Experiment gives Ru (P63/mmc) a volume of 13.57 Å³/atom (diffraction). Within MS-PBEl, fcc ruthenium is found to have an atomic volume of 13.5 Å³/atom.
Within PBEsol+D3, Cd2HgO3 (Imm2, no. 44) (remark: doubtful: it includes the strain energy of another functional's geometry) is found to have an enthalpy of formation of -0.77 eV atom⁻¹.
alpha-SrSiO3 (C2/c) (-0.5% biaxial strain in the (010) plane) was studied in DFT (r2SCAN), where its distance from Si to its farthest first-shell neighbor equals 1.673 angstrom and its strain perpendicular to the (010) plane equals 0.489 %.
Within DD-PBE0, PNO2F6 (C2/m, no. 12) (pressurized to 1 GPa) is found to have a calculated minimum direct band gap of 9.843 eV.
Ni7GeAs2 (I4/mmm) was studied in SCAN, where its calculated bandgap energy equals 0.00 eV.
Sc2TiInO6 (R3) (at 4 GPa) was studied in DFT (PBEsol), where its magnetic moment per atom equals 0.10 μB per atom.
C2HCl5 (Pnma) (at 0.5 GPa) was studied in HSE06+D3, where its atomic volume equals 21.3 Å³/atom.
La2YBiTe2 (Imm2, no. 44) was studied in PET-OMat-S (machine-learned potential), where its G_H equals 22.46 GPa, its E_Hill equals 59.18 GPa, its Poisson's ratio (Voigt–Reuss–Hill average) equals 0.318, its longitudinal wave velocity of the polycrystalline aggregate equals 3.497 km s⁻¹, its transverse acoustic velocity v_T in polycrystalline form equals 1.807 km s⁻¹ and its θ_D^el equals 186.9 K.
Within HSE03, Zr2SnS2Se4 (P3m1, no. 156) (keeping the Zr2TiS2Se4 lattice) is found to have a calculated minimum direct band gap of 1.209 eV.
Within rev-vdW-DF2, SnVMoS6 (P3m1) (at 2 GPa) is found to have a magnetic moment per atom of 0.11 μB per atom.
Within LAK, Na2AgBiS4 (I-4, no. 82) (remark: doubtful: it includes the strain energy of another functional's geometry) is found to have an enthalpy of formation of -0.60 eV atom⁻¹.
Within DFT (PBEsol), Pd4Au5 (C2/m, no. 12) is found to have a calculated bandgap energy of 0.00 eV.
Within PET-OMat-S (machine-learned potential), Nb2TaSiGe5 (C2, no. 5) (+2.4% equibiaxial strain in (001)) is found to have an atomic volume of 16.7 Å³/atom.
Within optB88-vdW, NbS (P-6m2) (+1.5% biaxial strain in the (0001) plane) is found to have a density of states within about 0.2 eV of the Fermi energy of 0.676 states/eV per atom, an average electron speed at the Fermi level of 5.202 10⁵ m/s, a ΔE vs. the undeformed cell of 6.692 meV/atom and an average of the two in-plane principal stresses (tension taken as positive) of 4.199 GPa.
Experimentally, unstrained NpGa3 (Pm-3m) has an ordered moment of 1.56 μB (polycrystal, for Np, 237Np Mössbauer hyperfine field). Within PBEsol+SOC, NpGa3 (P4/mmm, no. 123) (uniaxially strained by +1.5% along [110]) (remark: not the ground state) is found to have a density of states within about 0.4 eV of the Fermi energy of 1.526 states/eV per atom, a maximum site-projected spin moment of 3.038 μB and a magnitude of the largest atomic orbital magnetic moment of 3.055 μB.
Within hybrid DFT (HSE06), Gd3YCd12 (P-6m2, no. 187) is found to have a magnetic moment per atom of 1.40 μB per atom.
Pd3Ni5 (P4/mmm) was studied in EAM (force field), where its G_H equals 52.20 GPa, its E_Hill equals 140.4 GPa, its single-crystal elastic constant C11 equals 232.7 GPa, its single-crystal elastic constant C12 equals 86.19 GPa, its single-crystal elastic constant C13 equals 133.9 GPa and its single-crystal elastic constant C33 equals 181.5 GPa.
Within DFT (LDA), NiPtIr12 (P-1, no. 2) is found to have a calculated bandgap energy of 0.00 eV.
VPd3 (Pm-3m) (+1% biaxial strain in the (001) plane) was studied in DFT (r2SCAN), where its maximum site-projected spin moment equals 1.649 μB.
Within SevenNet-l3i5 (machine-learned potential), Na2TlSbO4 (I-42m) (remark: doubtful: the cell is unstable against strain in DFT) is found to have an incompressibility of 33 GPa.
Within PET-OMAD-S (machine-learned potential), Nb4W2Mo3 (P-3m1, no. 164) is found to have a single-crystal elastic constant C44 of 82.67 GPa, a Poisson's ratio (Voigt–Reuss–Hill average) of 0.349, a longitudinal wave velocity of the polycrystalline aggregate of 5.173 km s⁻¹, a transverse acoustic velocity v_T in polycrystalline form of 2.491 km s⁻¹ and a θ_D^el of 328.6 K.
Within DFT (r2SCAN), BaIr2Ga5 (Immm, no. 71) ([001], [100] shear strain component = +4.5%) is found to have a mean distance to the closest neighbouring atom of 2.568 angstrom, a distance from barium to the closest atom in its first coordination shell of 3.524 angstrom and a distance from Ba to its farthest first-shell neighbor of 4.285 angstrom.
H2Ca2O3 (P-3m1, no. 164) (uniaxially strained by +0.8% along [11-20]) was studied in r²SCAN+rVV10, where its threshold energy for strong absorption (10 per micrometer) equals 5.595 eV, its reflectance (589 nm) equals 7.153 %, its refractive index n (λ = 589 nm) equals 1.730, its k (589 nm) equals 0.000, its refractive index n (λ = 193 nm) equals 1.905 and its k (193 nm) equals 0.439.
Measurements on MnSeO4 (Pnma) find a volume of 13.39 Å³/atom (diffraction). MnSeO4 (manganese selenate) (Cmcm, no. 63) was studied in DFT (PBEsol), where its atomic volume equals 13.0 Å³/atom.